Simulation summary

cubic SnCsCl3 / r²SCAN / mean atomic volume: 35 Å^3/atom; vs observed: volume 33.35 Å³/atom (diffraction)
B1 LaN / r2SCAN+rVV10 / longitudinal acoustic velocity (v_L): 5.82 km/s / transverse sound velocity v_t: 3.27 km/s / Debye temperature θ_D: 410 K; vs observed: Debye temperature 300 K (B1, calorimetric, computed per mole of metal atoms only, low-temperature specific heat)
o-MnTbO3, lattice parameters and atomic positions from r2SCAN+U / r2SCAN+U with independent particles and r2SCAN+U's gap (remark: at long wavelengths) / index of refraction: 2.47 / linear birefringence: 0.198
half-Heusler CoTiSb in F-43m / BEEF-vdW / formation enthalpy: -0.6 eV atom⁻¹
monoclinic Bi2O3, structure from r2SCAN relaxation / DD-r2SCANH with spin-orbit coupling / calculated smallest valence-to-conduction band separation at the same k-point: 3.68 eV; vs observed: Bi2O3 (β, tetragonal, P-421c): band gap 2.58 eV
FeGdO3 in Pnma / PBE+D3 / static relative permittivity: 55
C-type Gd2O3 / PBE / site-resolved spin magnetic moment of Gd: 6.79 Bohr magnetons
fcc Ca / r2SCAN+rVV10 / shear modulus (isotropic average): 9.08 GPa / isotropic modulus of elasticity E: 23.3 GPa / polycrystalline Poisson's ratio ν: 0.284 / C11: 22.8 GPa / C12: 15.6 GPa / C13: 15.6 GPa; vs observed: shear modulus 7.35 GPa, Young's modulus 20 GPa (fcc), Poisson's ratio 0.31 (fcc, polycrystal, derived from measured elastic moduli), C11 27 GPa, C12 18 GPa
rock salt KBr in Fm-3m / r2SCAN+D3 / ε_∞: 2.48; vs observed: electronic permittivity 2.39 (low temperature)
rutile-type CrO2 / PBEsol / lattice constant a: 4.393 Å / unit-cell edge length c: 2.889 Å; vs observed: a = 4.41 Å
KEuGeS4 in P21 / r2SCAN+rVV10, harmonic (remark: without LO-TO splitting) / highest phonon wavenumber at q = 0 (without LO–TO splitting): 408 1/cm
IrSe2 in Pnma, structure from r2SCAN relaxation / LAK / calculated smallest valence-to-conduction band separation at the same k-point: 0.75 eV